DFT results

orthorhombic cesium europium iodide CsEuI₃ in Pnma
functional: DFT-PBE
mean atomic volume: 50.6 Å³ per atom

tetragonal iron thorium nitride FeThN₂ in P4/mmm
functional: DFT-r2SCAN
mean atomic volume: 12.9 Å³ per atom

inverse trirutile Cr2WO6 in P42/mnm
functional: DFT-PBE
mean atomic volume: 10.5 Å³ per atom
experiment: volume 10.35 Å³/atom (diffraction)

rhombohedral strontium titanium fluoride SrTiF₆ in R3̄m
functional: PBE0
mean atomic volume: 13.2 Å³ per atom